B1 dysprosium arsenide by optB86b-vdW → formation enthalpy -1.60 eV per atom; vs measured: formation enthalpy -78.1 kcal/mol (NaCl structure)
chalcopyrite copper gallium disulfide (I-42d) by vdW-DF3-opt2 → bulk modulus B0 81 GPa; vs measured: bulk modulus 96 GPa (gallite, isothermal, static compression)
Fe2BP3O12 (P63/m) by BLYP → Fe spin magnetic moment ms 3.77 μ_B
Heusler Co2TiSn (Fm-3m) by r2SCAN+rVV10 → lattice constant a 6.037 angstrom; vs measured: a = 6.077 Å